Simulation summary

With r2SCAN, we obtain for Ba4Zr3TiO12 (space group P4/mmm) (at 4 GPa) (remark: doubtful) a hole mass (harmonic mean over directions) of 1.450 m_e.

With r2SCAN, we obtain for Au2Pd (space group #12) (-3.6% [010] uniaxial strain) a volume of 16.6 Å³ per atom.

With r2SCAN+D3(BJ), we obtain for C4S6 (space group #14) ((010)-plane biaxial strain: -2%) a hole mass (harmonic mean over directions) of 1.797 m_e.

Calculations on AlBN2 (space group #39) with r2SCAN+rVV10 yield a lattice constant a of 5.783 Å, a lattice constant b of 5.923 Å, a lattice constant c of 4.712 Å, a density of 2.708 g/cm³ and a mean distance to the nearest neighbour of 1.546 Å.

As measured, Ge3PtSr (I4mm) has a = 4.486, c = 10.136 Å (X-ray powder diffraction). Calculations on Ge3PtSr (space group #107) with r2SCAN yield a lattice constant a of 4.514 Å, a lattice constant c of 10.11 Å, a density of 8.071 g/cm³ and a mean distance to the nearest neighbour of 2.665 Å.

With PBEsol, we obtain for BFe2Ni (space group #82) (+1.5% [100] uniaxial strain) a volume of 9.2 Å³ per atom.

Calculations on Li3NpO4 (space group #69) with r2SCAN yield a formation energy of -2.67 eV per atom.

Calculations on Mg2N4SiSn (space group #121) with PBEsol+D3 yield a calculated band gap of 1.40 eV.

Calculations on CTe2 (space group #64) with LDA (remark: doubtful: it relaxed to a cell whose proportions differ from the given one's by over 8%) yield a lowest optical phonon at the zone centre (negative if imaginary) of 46.89 cm⁻¹.

Calculations on V4WC4O (space group R-3m) with PET-MAD-S 1.6 (machine-learned potential) yield a volume of 9.3 Å³ per atom.

In the lab, SSeSn (alloy, P-3m1) shows a band gap of 1.59 eV (nanostructure, diffuse reflectance). Calculations on SSeSn (space group #6) with HSE06+D3 yield a calculated band gap of 1.37 eV.

Calculations on AlBiGaN (space group #31) ((010)-plane biaxial strain: +2.4%) with HSE06+D3(BJ) yield a calculated band gap of 0.00 eV.

Calculations on Fe2O6Te (space group #136) with PBEsol yield a magnetic moment of 0.29 μB per atom.

Calculations on AuInNiPd (space group #47) with LDA yield a density of states within about 0.2 eV of the Fermi level of 0.264 states/eV per atom.

Calculations on La4PSeTe2 (space group #10) (in the La4PTe2S lattice) with MACE-MPA-0 (machine-learned potential) yield a shear modulus (Hill average) of 33.61 GPa, a Young's modulus (Hill average) of 86.09 GPa, a Poisson's ratio (Hill average) of 0.281, a longitudinal speed of sound in a polycrystal of 4.168 km/s, a transverse speed of sound in a polycrystal of 2.302 km/s and an elastic Debye temperature of 245.4 K.

Calculations on ordered Sc4.5Al1.5N (space group #164) (at 8 GPa) with MACE-MPA-0 (machine-learned potential) yield a volume of 17.3 Å³ per atom.